{"compound": "LiCdBN2", "space_group": "No. 119", "method": "AM05+U", "ε(0)": 8.7}
{"compound": "NpSi2 (neptunium disilicide)", "space_group": "No. 15", "method": "HSE06", "N(E) within ~0.4 eV of EF [states/eV per atom]": 0.492}
{"compound": "LaCoZn", "space_group": "No. 189", "method": "SevenNet-0 (machine-learned potential)", "min. optical phonon freq. at Γ (imag. as negative) [cm-1]": 52.93}
{"compound": "Zr8Cu2FeNi", "space_group": "No. 89", "system": "+5.4% shear strain between [001] and [110]", "method": "r2SCAN", "average nearest-neighbor distance ⟨dNN⟩ [angstrom]": 2.689, "shortest Zr–neighbor distance in the first coordination shell [angstrom]": 2.679, "distance from Zr to its farthest first-shell neighbor [angstrom]": 3.507}
{"compound": "BaSbH", "space_group": "No. 1", "method": "SevenNet-0 (machine-learned potential)", "remark": "without LO-TO splitting", "maximum zone-center phonon frequency (no LO-TO splitting) [cm-1]": 3031}
{"compound": "NaYO2 (sodium yttrium oxide)", "space_group": "No. 166", "method": "PBEsol", "ρ_calc [g/cm³]": 4.372, "average nearest-neighbor distance ⟨dNN⟩ [angstrom]": 2.336, "a [angstrom]": 3.387, "c [angstrom]": 16.51, "average of the 6 shortest interatomic distances from the Y site [angstrom]": 2.275, "measured": "a = 3.405, c = 16.601 Å (powder XRD)"}
{"compound": "Al7P2NSb4", "space_group": "No. 160", "method": "PBEsol", "E_form [eV per atom]": -0.14}
{"compound": "CsCl-type uranium antimonide", "method": "PBEsol+SOC", "magnetization M [Bohr magnetons per atom]": 1.26}
{"compound": "C14H12F12I2N2", "space_group": "No. 2", "system": "at 4 GPa", "method": "rVV10", "min. optical phonon freq. at Γ (imag. as negative) [cm-1]": 46.52}
{"compound": "COTe", "space_group": "No. 160", "system": "+2% uniaxial strain along [11-20]", "method": "HSE06+D3", "remark": "doubtful: the differences between the cells may be largely numerical noise or rounding; without LO-TO splitting", "maximum zone-center phonon frequency (no LO-TO splitting) [cm-1]": 2033}
{"compound": "Y2Mo2O7", "space_group": "Fd-3m", "system": "at 5 GPa", "method": "HSE06", "calculated electronic band gap [eV]": 0.00}
{"compound": "Ir3Co4", "space_group": "No. 160", "method": "HSE06", "remark": "doubtful: it includes the strain energy of another functional's geometry", "E_form [eV per atom]": -0.04}
{"compound": "K3Ag3SbAs", "space_group": "No. 160", "system": "at 4.5 GPa", "method": "HSE06", "calculated minimum direct band gap [eV]": 1.550, "median of the optical transition energies [eV]": 3.670}
{"compound": "COS (carbon oxysulfide)", "space_group": "No. 160", "system": "at 4.5 GPa", "method": "rVV10", "hole effective mass mh* harmonically averaged over directions [mₑ]": 2.497}
{"compound": "C2F4 (tetrafluoroethene)", "space_group": "No. 14", "system": "at 6 GPa", "method": "r²SCAN+D3(BJ)", "average volume per atom [Å^3/atom]": 9.6}
{"compound": "Sr4SbNBr2", "space_group": "No. 11", "method": "PET-OMat-S (machine-learned potential)", "E_form [eV per atom]": -1.38}